Calculated properties

[PBEsol] ordered AlP0.5Sb0.5 (space group R3m): average volume per atom = 24.6 Å^3/atom
[PBE+D4] Al3P2As (space group I-4m2) (remark: doubtful): electron band mass = 0.33 m_e
[PBE+D3(BJ)] PbSiS4 (space group I-4): electron band mass = 0.60 m_e
[HSE06] stannite Cu2CdSnSe4 (space group I-42m), -0.8% biaxial strain in the (001) plane: calculated E_g^dir = 0.610 eV [experiment: unstrained Cu2CdSnSe4 (I-42m): band gap 0.89 eV]
[PBEsol] NbFeS4 (space group Cmmm): magnetic moment = 0.00 μB per atom
[revPBE] WTaO4 (space group Cmmm) (remark: without LO-TO splitting): highest Γ-point phonon frequency = 669 cm^-1
[PBE+D3(BJ)] SnZrS2Se2 (space group P3m1), under uniaxial strain of +2% in the [1-100] direction, other dimensions fixed (remark: doubtful): electron band mass = 0.44 m_e
[LDA] TaMoSe4, sheet, +2% uniaxial strain in its plane, at right angles to a shortest lattice vector: work function φ = 5.70 eV
[PBE+D3(BJ)] β-Mg2P2O7, (001) biaxial strain, ε = +0.8%: m_h* (harmonic average over directions) = 2.187 m_e
[LDA] Zn2Ca (space group Imma), P = 1 GPa: N(E) within ~0.2 eV of E_F = 0.491 states/eV per atom
[MACE-MPA-0+D3(BJ) (machine-learned potential)] rock-salt BaO (space group Fm-3m): average volume per atom = 21.3 Å^3/atom
[rev-vdW-DF2] MgP2TiTe6 (space group C2) (remark: not the ground state): DOS at E_F = 0.571 states/eV per atom, spin polarization near the Fermi level = 44.09 %, maximum atom-resolved spin moment = 0.375 μ_B